Calculated properties

crystal; space group; method; remark; cell volume per atom [Å^3/atom]; lab value
zinc-blende BSb; -; PBEsol; -; 17.8; -
Ni2SiO4 spinel; -; PBEsol; -; 9.2; volume 9.30 Å³/atom (296 K, diffraction)
half-Heusler SnPtHf; -; PBE; -; 21.7; volume 20.94 Å³/atom (diffraction)
orthorhombic In4Se3; Pnnm; LAK; -; 31.8; -
monoclinic LiBO2; P21/c; optB88-vdW; -; 9.3; volume 9.26 Å³/atom (diffraction)
monoclinic ZrLi2O3; C2/c; r2SCAN0; -; 10.0; -
Heusler LiPd2Ge; Fm-3m; rVV10; -; 14.4; -
cubic Pd3Li2B; P4332; BLYP; -; 13.8; volume 12.83 Å³/atom (diffraction)
FeV2O4; Fd-3m; r2SCANh; -; 10.5; volume 10.79 Å³/atom (diffraction)
monoclinic Cu3KS2; C2/m; PBEsol; -; 17.2; volume 18.23 Å³/atom (diffraction)
monoclinic WMnO4; P2/c; revPBE+D3; D3 may have made this false; 11.4; volume 11.50 Å³/atom (diffraction)
baddeleyite-type HfO2; -; vdW-DF2; -; 12.3; volume 11.53 Å³/atom (diffraction)
tetragonal Nd10OSe14; I41/acd; revPBE; -; 26.5; volume 25.10 Å³/atom (293 K, diffraction)
delafossite CoPdO2; R-3m; PBE0; -; 10.2; -
Cu2MnIn; Fm-3m; MACE-MPA-0 (a learned potential that was trained on PBE), at its own relaxed structure and not DFT's; -; 15.1; volume 15.02 Å³/atom (diffraction)
alpha-alane (AlH3); -; HSE06; -; 8.3; AlH3 (Pnnm): volume 9.52 Å³/atom (293 K, diffraction)
tetragonal Tl6SI4; P4/mnc; HSE06+D3; -; 35.1; volume 36.69 Å³/atom (293 K, diffraction)
cubic In3Gd; Pm-3m; PET-OMATPES (a learned potential that was trained on r2SCAN), at its own relaxed structure and not DFT's; -; 25.0; -
B2 ZrRu; Pm-3m; HSE06+D3; -; 16.5; volume 17.21 Å³/atom (diffraction)
cubic HgTe; F-43m; vdW-DF3-opt2; -; 35.6; volume 34.01 Å³/atom (diffraction)
VNaSi2O6 pyroxene; -; r²SCAN; -; 10.7; volume 10.67 Å³/atom (296 K, diffraction)
LaIn3; Pm-3m; B3LYP; -; 28.7; -
GaN; -; PET-OMat (a learned potential that was trained on PBE), at its own relaxed structure and not DFT's; -; 11.8; volume 11.52 Å³/atom (diffraction)
monoclinic TiS3; P21/m; HSE06; -; 19.9; volume 18.12 Å³/atom (293 K, diffraction)
hexagonal Ba4Ge3S9Cl2; P63; AM05; -; 28.4; volume 27.96 Å³/atom (293 K, diffraction)
Cs2HgSn3Se8; P212121; LAK; -; 36.4; volume 33.20 Å³/atom (293 K, diffraction)
tetragonal Fe2B; -; MACE-MPA-0 (a learned potential that was trained on PBE), at its own relaxed structure and not DFT's; -; 9.0; volume 9.24 Å³/atom (diffraction)
BN; F-43m; BEEF-vdW; -; 6.0; volume 5.91 Å³/atom (diffraction)
O'3-NaNiO2; C2/m; revPBE+D3; -; 9.9; volume 9.98 Å³/atom (diffraction)
B2 RhGa; Pm-3m; OFR2; -; 13.4; volume 13.55 Å³/atom (diffraction)
wurtz-stannite MgCu2SiS4; -; r2SCAN+D3; -; 18.3; volume 18.83 Å³/atom (293 K, diffraction)
cotunnite-type CaH2; -; BLYP; -; 12.2; volume 11.98 Å³/atom (diffraction)